Calculated properties

| compound | space group | theory | remark | enthalpy of formation [eV atom⁻¹] | measured |
|---|---|---|---|---|---|
| Al3Fe6GaRe6 | Fmm2 | PET-OMat-S (machine-learned potential) | - | 0.02 | - |
| PPt6Y2 | R-3m | GGA-PBEsol | - | -1.04 | - |
| AlPd6Ti5 | Immm | GGA-PBEsol | - | -0.62 | - |
| BrI5In2K2 | P1 | LDA | doubtful: it includes the strain energy of another functional's geometry | -1.29 | - |
| CuLuO3 | Pnma | r2SCAN+D3(BJ)-ATM | - | -2.27 | - |
| CdMg2O8Zn5 | Pm | r²SCAN | - | -1.89 | - |
| monoclinic Y2O3 | C2/m | GGA-PBEsol | - | -3.63 | Y2O3 (cubic, Ia-3): formation enthalpy = -1905 kJ/mol (thermochemical tables) |
| MgSc5Cu4Ni2 | Cm | PET-OMat-S (machine-learned potential) | - | -0.32 | - |